| Formula | Symmetry | Case | Functional | Result | observed |
|---|---|---|---|---|---|
| MoWS6 | P4mm | - | PBEsol | formation energy per atom -0.06 eV per atom | - |
| rhombohedral AlGa2N3 | #146 | (0001) plane strained biaxially by +2.4% | PBE | computed band gap 2.08 eV | AlGa2N3 (alloy, P63mc): band gap 4.09 eV (film, photoluminescence peak) |
| OsPBi | Pmn21 | - | PBE | crystallographic density Dx 12.12 g/cm^3; mean nearest-neighbour distance 2.471 Å; cell length a 3.164 Å; lattice parameter b 5.763 Å; cell length c 6.465 Å; average distance from the Bi site to its 4 nearest neighbors 2.817 Å | - |
| orthorhombic Sn2MgO3 | #36 | - | PBEsol | computed band gap 1.98 eV | - |